Simulation summary

Task: estimate the DFT-r2SCAN result for Ta₃WSSe₇ (space group P3m1) (remark: doubtful: it includes the strain energy of another functional's geometry).
Answer: heat of formation -0.88 eV atom⁻¹

In experiments on Fe3O4 (Fd-3m), the formation enthalpy is -1118.4 kJ/mol (magnetite, 298.15 K).
Q: What does DFT-PBEsol give for inverse spinel Fe₃O₄?
A: The heat of formation is -1.34 eV atom⁻¹.

Q: What does DFT-PBEsol give for an ultrathin sheet of InSe (uniaxially strained in-plane by -1.2%, normal to a shortest lattice vector)?
A: The electron affinity χ is 4.47 eV.

Task: estimate the DFT-PBE result for AlGa₂N₃ (space group P3m1) (under uniaxial strain of -1.5% in the [11-20] direction).
Answer: electron band mass 0.22 m0

Q: What does DFT (LDA) give for VBiSe₄ (space group P-6m2)?
A: The total magnetic moment per atom is 0.11 Bohr magnetons per atom.

Q: What does DFT-HSE06 give for PbCaTi2O6 (space group P4/mmm) (on the lattice of PbCaZr2O6)?
A: The computed minimum vertical band gap is 2.889 eV.

Task: estimate the rSCAN result for Ti₃C₂ MXene (space group P6₃/mmc) (remark: doubtful: it includes the strain energy of another functional's geometry).
Answer: heat of formation -0.86 eV atom⁻¹

Task: estimate the optB88-vdW result for ZrHfSi₂O₈ (space group I-4m2) (biaxially strained by +3% in the (001) plane).
Answer: energy difference ΔE with respect to the unstrained lattice 21.54 meV/atom and average in-plane stress (tensile positive) 9.811 GPa

Task: estimate the revTPSS result for W2MoCrN4 (space group P3m1) (+2% biaxial strain in the (10-10) plane, other dimensions held) (remark: doubtful).
Answer: DOS within ~0.2 eV of E_F 0.474 states/eV per atom

Task: estimate the DFT-r2SCAN result for V₂Al₂In₂O₉ (space group Pbam).
Answer: maximum atom-resolved spin moment 1.020 Bohr magnetons

Task: estimate the WC result for BiAgLi₂ (space group F-43m) (under uniaxial strain of +1.5% in the [001] direction).
Answer: DOS within ~0.2 eV of E_F 0.067 states/eV per atom

Task: estimate the DFT-HSE06 result for InAl₂N₃ (space group P-3m1).
Answer: computed band gap E_g 3.61 eV

Task: estimate the DFT-PBE result for Mo₃TaS₈ (space group P-6m2) (remark: doubtful: it includes the strain energy of another functional's geometry).
Answer: heat of formation -0.90 eV atom⁻¹

Q: What does DFT-PBE give for ZrHfCr₂N₄ (space group Cmmm) (biaxially strained by -1.5% in the (001) plane)?
A: The maximum first-shell Zr–neighbour separation r_max is 2.225 Å and the strain along the (001) plane normal is 0.849 %.

In experiments on Ni3Fe (Pm-3m), the C11 is 246 GPa (298 K), the C12 is 153.8 GPa (rectangular parallelepiped resonance) and the C44 is 123 GPa (rectangular parallelepiped resonance).
Q: What does MACE-MPA-0 (machine-learned potential) give for awaruite (Ni₃Fe)?
A: The G_Hill is 103.2 GPa, the Young's modulus (Voigt–Reuss–Hill average) is 266.5 GPa, the C11 is 307.8 GPa, the C12 is 164.3 GPa and the C44 is 131.7 GPa.

Q: What does DFT-PBE give for CrFeEr₃S₇ (space group P6₃)?
A: The unit-cell edge length a is 9.313 Å and the c lattice constant is 6.295 Å.

Task: estimate the HSE06@PBE result for a sheet of MoSeTe (+2.4% uniaxial strain in its plane, at right angles to a shortest lattice vector).
Answer: computed minimum vertical band gap 1.499 eV

Q: What does DFT-PBEsol give for NiTi₂HfSi₄ (space group Pm)?
A: The unit-cell edge length a is 5.050 Å, the lattice constant b is 3.682 Å, the c lattice constant is 6.239 Å, the volumetric mass density is 6.428 g cm⁻³, the average nearest-neighbor distance is 2.438 Å and the lattice angle β of the conventional cell is 97.56 °.

Task: estimate the revPBE result for InS (space group Pm-3m).
Answer: DOS within ~0.2 eV of E_F 0.246 states/eV per atom and average Fermi velocity 10.78 10⁵ m/s

Q: What does LAK give for Cu₃Ag₃Sb₂ (space group Pmm2) (remark: doubtful: it includes the strain energy of another functional's geometry)?
A: The heat of formation is 0.26 eV atom⁻¹.

Q: What does SevenNet-l3i5+D3(BJ) (machine-learned potential) give for Si11GeN16 (space group P1) (+1% uniaxial strain along [001])?
A: The energy difference ΔE with respect to the unstrained lattice is 1.060 meV/atom and the σ_uniaxial (tensile > 0) is 3.174 GPa.

Q: What does DFT-PBEsol give for MgCu2Se2 (space group P-4m2)?
A: The lowest zone-center optical phonon frequency (negative if imaginary) is 45.42 1/cm.

Task: estimate the revPBE result for AuPt (space group P4/mmm) (biaxially strained by +0.5% in the (110) plane).
Answer: volume per atom 17.1 A^3/atom

Task: estimate the GFN1-xTB (tight binding) result for PbSi₅N₈ (space group Pm) (remark: doubtful).
Answer: electron band mass 1.61 m0